| Compound | Symmetry | Case | Functional | Remark | Result | experimental value |
|---|---|---|---|---|---|---|
| Ni9GaAl2 | P4/mmm | +3% uniaxial strain along [100] | LDA | doubtful | density of states within about 0.4 eV of the Fermi energy 0.903 states/eV per atom; spin polarisation near the Fermi level -11.43 % | - |
| Al2GeSiO7 | Cm, no. 8 | +1% (001) biaxial strain, out-of-plane dimension fixed | PBE | - | E_strain 2.211 meV/atom; average of the two in-plane principal stresses (tension taken as positive) 3.224 GPa | - |
| Ga4P2AsSb | Amm2, no. 38 | +3% uniaxial deformation along [100], cell otherwise fixed | r²SCAN | - | average nearest-neighbor distance 2.441 angstrom; shortest Sb–neighbor distance in the first coordination shell 2.584 angstrom; longest center-to-vertex distance in the Sb coordination polyhedron 2.586 angstrom | - |
| CoAg | P-6m2, no. 187 | uniaxial strain ∥ [11-20]: -2% | PW91 | - | density of states within about 0.2 eV of the Fermi energy 0.977 states/eV per atom; average Fermi velocity 3.441 10⁵ m/s; spin polarisation near the Fermi level -69.55 %; maximum local spin moment 1.830 Bohr magnetons | - |
| Co2Fe3 | C2/m, no. 12 | - | PBE | - | electronic DOS g(EF) 0.741 states/eV per atom; spin polarisation near the Fermi level -60.89 %; maximum local spin moment 2.580 Bohr magnetons | - |
| ordered Ga0.5Al0.5N | R3m, no. 160 | - | PET-OMat-S (machine-learned potential) | - | elastic stiffness coefficient c44 98.58 GPa; Poisson's ratio (Hill) 0.237; empirical-model Hv 17.35 GPa; longitudinal acoustic velocity (polycrystalline average) 8.486 km/s; polycrystalline transverse sound velocity 4.984 km/s; elastic Debye temperature θD 735.2 K | - |
| zinc blende Si0.5Ge0.5 | F-43m, no. 216 | - | PET-OMAD-S (machine-learned potential) | - | B0 77 GPa | - |
| wurtzite mercuric selenide | - | - | LDA | without LO-TO splitting | highest-frequency Γ mode without LO–TO splitting 183 cm-1 | HgSe (F-43m): highest zone-centre phonon 132 cm⁻¹ (far-infrared reflectivity) |
| Cs4Rb2V2O7 | P21/c | - | r²SCAN | - | maximum local spin moment 0.860 Bohr magnetons | - |
| alpha-cristobalite silicon dioxide | P41212, no. 92 | uniaxial strain ∥ [001]: -0.5% | PBE | - | E_strain 0.153 meV/atom; uniaxial stress σ (positive in tension) -0.228 GPa | - |
| LiLaRu2O6 | P4/mmm | - | SevenNet-l3i5 (machine-learned potential) | - | volume per atom 12.3 Å³ per atom | - |
| rock-salt LaP | Fm-3m | - | revPBE | doubtful | density of states within about 0.2 eV of the Fermi energy 0.080 states/eV per atom | - |